Formula, Space group, System, measured, Functional, Remark, Result
AlTaO4, #119, -, AlTaO4 (C2/m): volume 11.73 Å³/atom (diffraction), DFT-PBEsol, -, V/N 11.5 Å³ per atom
Zr3O, #167, +1.5% uniaxial strain along [0001], -, DFT-PBE, doubtful, "near-Fermi-level density of states (DOS, window half-width ≈ 0.2 eV) 0.442 states/eV per atom"